DFT results

Fr$_{5}$CuO$_{2}$Se [P4/mmm, #123] by DFT-PBEsol -> electron effective mass 0.37 mₑ
Mo2CrMn3 [R-3m], +0.5% biaxial strain in the (0001) plane by DFT-r2SCAN -> electronic DOS in a window of about ±0.2 eV centered on the Fermi energy 1.365 states/eV per atom, energy relative to the unstrained structure 0.874 meV atom⁻¹, average in-plane stress (tensile positive) 2.164 GPa
LuScTe (lutetium scandium telluride) [P4/nmm, #129] by SOGGA -> formation energy per atom -0.85 eV/atom
Pd-Al compound PdAl$_{2}$ [P-62m, #189] by HSE03 -> volume per atom 15.1 Å³ per atom
CaAl$_{2}$Te$_{4}$ (calcium aluminum telluride) [I422, #97] by rev-vdW-DF2 -> elastic constant C$_{33}$ 84.50 GPa, elastic constant C$_{44}$ 20.71 GPa, VRH Poisson's ratio 0.306
LaPO$_{4}$ [I4$_{1}$/a, #88] by DFT-r2SCAN -> formation energy per atom -3.24 eV/atom; vs lab value: LaPO4 (P21/c): formation enthalpy -1994 kJ/mol (powder, 298 K, oxide melt solution calorimetry)
Sc$_{3}$In$_{3}$ZrSe$_{8}$ (scandium indium zirconium selenide) [R-3m, #166] by PET-OMAD-S+D3(BJ) (machine-learned potential) (remark: without LO-TO splitting) -> highest phonon wavenumber at q = 0 (without LO–TO splitting) 290 cm-1
Rb$_{2}$AgInF$_{6}$ (rubidium silver indium fluoride) [Fm-3m, #225] by DFT-PBEsol -> theoretical band-gap energy 1.60 eV
ordered WSe$_{0.75}$S$_{0.25}$Te [Pm, #6] by rVV10 -> hole eff. mass (directional harmonic avg.) 0.883 mₑ, G$_{Hill}$ 29.22 GPa, Young's modulus E in the Hill approximation 72.29 GPa, frequency of the highest optical mode at Γ in the computed cell 348.3 cm-1, ΔH$_{mix}$ relative to WSTe (R3m) and WSeTe (R3m) -0.252 meV atom⁻¹, VRH Poisson's ratio 0.237
ordered CaS$_{0.25}$Se$_{0.75}$ [Cmmm, #65], biaxially strained by -1.2% in the (001) plane by DFT-r2SCAN -> first-shell Ca bond distance (max.) 2.964 Å, relative change in the (001) interplanar spacing 0.729 %
CaRh$_{2}$GaSi (calcium rhodium gallium silicide) [I4mm, #107] by rMS-RPBEl -> theoretical band-gap energy 0.00 eV
As$_{4}$Se$_{5}$ [P2$_{1}$/m, #11] by rVV10 -> lowest ω$_{opt}$(Γ) (< 0 if imaginary) 17.76 cm-1